First-principles data

W2C (P-31m) by LDA (VWN) => DOS near EF (about ±0.2 eV) 0.577 states/eV per atom
Ge3Si3N8 (Imm2), +2.25% biaxial strain in the (100) plane by MACE-MPA-0 (machine-learned potential) => total energy per atom referenced to zero strain 17.27 meV/atom, mean biaxial stress (tension positive) 12.55 GPa
C14 TiZn2 (No. 194), (0001) biaxial strain, ε = -3% by DFT-PBEsol => relative change in the (0001) interplanar spacing 1.956 %
ordered Sn0.2Si0.8C (No. 156), -2% uniaxial deformation along [1-100] by optB88-vdW => mh* (harmonic average over directions) 0.596 m_0
potassium lanthanum chromium oxide (KLaCrO3) (No. 5), (001) biaxial strain, ε = +2.4% by CHGNet 0.3.0 (machine-learned potential) => total energy per atom referenced to zero strain 7.991 meV/atom, mean biaxial stress (tension positive) 3.318 GPa
ThCr2Si2-type SrCo2P2 by TPSS => average volume per atom 16 A^3/atom [experiment: volume 16.71 Å³/atom (diffraction)]
ordered Ge0.5Si2.5N4 (No. 6) by revPBE => computed minimum direct band gap 4.156 eV
ordered InTe0.6S0.4 (No. 139), -1.5% uniaxial deformation along [100] by DFT-PBEsol => c 29.76 angstrom, density 6.407 g/cm³, average nearest-neighbor distance 2.847 angstrom, shortest In–neighbor distance in the first coordination shell 2.651 angstrom, mean transverse normal strain 0.565 %
Ba1 O3 P1 (No. 14), +1.5% uniaxial deformation along [100] by PET-OMAD-S (machine-learned potential) => average volume per atom 18 A^3/atom
ordered SnS0.5Se1.5, two-dimensional crystal by HSE06@PBE (remark: doubtful) => electron affinity (EA) 5.1 eV
Sc3NbN4 (Pm-3m) by DFT-r2SCAN => incompressibility 245 GPa
YFe4Al8 (I4/mmm), +0.8% biaxial strain in the (001) plane by DFT-PBEsol => net magnetic moment μ 0.4 μ_B/atom
ordered CdS0.5Se0.5 (No. 115), under uniaxial strain of +2% in the [100] direction, other dimensions fixed by HSE06@PBE => computed band gap 1.4 eV
As3 Ga6 N1 P1 Sb1 (No. 8), +1% biaxial strain in (010), no Poisson relaxation by DFT-PBE => average nearest-neighbor distance 2.340 angstrom, shortest As–neighbor distance in the first coordination shell 2.434 angstrom, longest As bond length in the first coordination shell 2.498 angstrom
tin strontium titanium oxide (SnSrTi2O6) (No. 99) by SevenNet-l3i5 (machine-learned potential) => frequency of the lowest Γ-point optical mode (negative values denote imaginary frequencies) -77.45 cm^-1
calcium aluminum zirconium oxide (CaAl2ZrO6) (No. 44) by MACE-MPA-0 (machine-learned potential) (remark: without LO-TO splitting) => highest-frequency Γ mode without LO–TO splitting 744 cm^-1